Computed values

GGA-PBEsol predicts that ferberite (iron tungstate) has a formation energy per atom of -1.8 eV atom⁻¹. Experiment gives it a formation enthalpy of -1.99 eV/atom (298 K). r2SCAN0 gives beta1-trinickel silicide a C$_{33}$ of 376 GPa, a C$_{44}$ of 177 GPa and a C$_{66}$ of 177 GPa. BEEF-vdW gives C54-titanium disilicide an incompressibility of 147 GPa. When TiSi2 (Fddd) is measured, the bulk modulus is 148.9 GPa (single crystal, Hill average of Nakamura's measured elastic constants). optB86b-vdW predicts that beta-lead dioxide has a formation energy per atom of -0.9 eV atom⁻¹. Measurements on PbO2 (P42/mnm) find a formation enthalpy of -277 kJ/mol (rutile, 298 K). rev-vdW-DF2 predicts that AlCTa$_{2}$ MAX phase has an effective isotropic shear modulus μ of 125 GPa, an isotropic Young's modulus of 310 GPa, a polycrystalline Poisson's ratio ν of 0.241, a C$_{11}$ of 345 GPa, a C$_{12}$ of 119 GPa and a C$_{13}$ of 133 GPa. As measured, it has a shear modulus of 121 GPa (polycrystal, experiment), a Young's modulus of 292 GPa (polycrystal, experiment) and a Poisson's ratio of 0.2 (211 MAX phase). revTPSS predicts that monoclinic WO2 (space group P21/c) has a spin moment of tungsten of 0.00 μ_B. r2SCAN+D4 gives AlB2-type VB2 (space group P6/mmm) an effective isotropic shear modulus μ of 265 GPa, an isotropic Young's modulus of 615 GPa, a polycrystalline Poisson's ratio ν of 0.161, a C$_{11}$ of 736 GPa, a C$_{12}$ of 124 GPa and a C$_{13}$ of 126 GPa. As measured, it has a Young's modulus of 510 GPa. GGA-PBE gives scacchite (manganese(II) chloride) (space group R-3m, No. 166) an average volume per atom of 27 Å³/atom. r²SCAN predicts that Bi$_{2}$O$_{5}$Sr$_{2}$ (space group Pnma, No. 62) has an a-axis lattice constant of 14.399 Å, a lattice constant b of 6.181 Å and a lattice constant c of 7.663 Å. As measured, Bi2O5Sr2 (Pnma) has a = 14.293, b = 6.172, c = 7.651 Å (XRD, on the paper's own axes). r2SCAN-L predicts that NdB6 (space group Pm-3m) has a formation energy per atom of -0.5 eV atom⁻¹. Experiment gives NdB6 (Pm-3m) a formation enthalpy of -327 kJ/mol (at 298 K). BLYP predicts that orthorhombic antimony trisulfide (remark: it relaxed far from the starting structure) has a high-frequency dielectric constant of 7.49. Measurements on it find an electronic permittivity of 7.2 (in the basal plane, 320 K, infrared reflectance). r2SCAN+D3 predicts that Cs$_{2}$MgSe$_{8}$Sn$_{3}$ (space group P2$_{1}$2$_{1}$2$_{1}$, No. 19) has a formation energy per atom of -0.9 eV atom⁻¹. vdW-DF2 gives Cl$_{3}$HgTl (space group Pnma, No. 62) an a-axis lattice constant of 9.544 Å, a lattice constant b of 4.484 Å and a lattice constant c of 14.477 Å. Measurements on it find a = 9.16, b = 4.355, c = 14.04 Å (powder X-ray diffraction, on the paper's own axes). RPBE predicts that In6S7 (space group P21/m) has a formation energy per atom of -0.5 eV atom⁻¹. SCAN gives red lead (Pb$_{3}$O$_{4}$) a formation energy per atom of -1.0 eV atom⁻¹. Experimentally, it has a formation enthalpy of -718.4 kJ/mol, or -1.064 eV/atom (298.15 K). GGA-PBEsol predicts that defect chalcopyrite cadmium indium telluride has an a-axis lattice constant of 6.234 Å and a lattice constant c of 12.420 Å. In experiments on it, a = 6.205, c = 12.401 Å (X-ray diffraction).